PET-MAD-S 1.6 (machine-learned potential) predicts that Mg2ZnBi2 (space group P3m1) has a shear modulus (Hill average) of 19.32 GPa, a Young's modulus (Hill average) of 50.73 GPa, an elastic constant C11 of 76.76 GPa, an elastic constant C12 of 35.21 GPa, an elastic constant C13 of 25.43 GPa and an elastic constant C33 of 80.61 GPa.
r²SCAN+D3(BJ) gives Na₂RuO₂Cl₄ (space group I4/mmm) a volume of 19 Å³/atom.
DFT (LDA) gives Hf3Al2B4 (space group R32) a calculated band gap of 0.0 eV.
DFT-PBEsol gives In₂GaNSb₂ (space group P3m1) a lowest optical phonon at the zone centre (negative if imaginary) of 20.79 cm⁻¹.
DFT-r2SCAN gives EuGe2-type BaSi₂ (+2.4% uniaxial strain along [0001]) a mean transverse strain of -0.388 %.
TASK gives SrSnSe₂ (space group Cm) a hole mass (harmonic mean over directions) of 0.172 m_e.
mBEEF predicts that HgHfO3 (space group R-3c) has a calculated band gap of 1.9 eV.
DFT-HSE06 gives Zn₇Sb (space group P6̄m2) a volume of 18 Å³/atom.
DFT-PBEsol predicts that defect zinc-blende Si₃P₄ has a formation energy of -0.1 eV/atom.
DFT-PBEsol predicts that CuBO2 (space group C2/m) has a calculated smallest direct gap of 2.044 eV.
vdW-DF3-opt1 gives Cu₂ZnSnS₄ (space group I4̄) (remark: doubtful: the gap is so narrow that the bands may be crossed or inverted) a calculated smallest direct gap of 0.047 eV.
r²SCAN+rVV10 predicts that SnZnSe₂ (space group R3m) has a formation energy of -0.5 eV/atom.
DFT-PBEsol predicts that ordered HgGeP₁.₅Sb₀.₅ (space group C2) has a lowest optical phonon at the zone centre (negative if imaginary) of 31.37 cm⁻¹.
PBEsol+SOC gives CaMn₂P₂ (space group I4/mmm) a density of states within about 0.4 eV of the Fermi level of 0.768 states/eV per atom, a largest spin moment on one atom of 1.022 μB and a largest orbital moment on one atom, in size of 0.011 μB. Experimentally, CaMn2P2 (P-3m1) has an ordered moment of 4.2 μB (for Mn, give or take 0.5, at a low temperature, by neutron diffraction, on a single crystal).
DFT-HSE06 predicts that Tl₂ZnGeS₄ (space group I4̄2m) has a formation energy of -0.5 eV/atom.
PET-OMat-S (machine-learned potential) gives HfZrAl (space group P63/mmc) a formation energy of -0.3 eV/atom.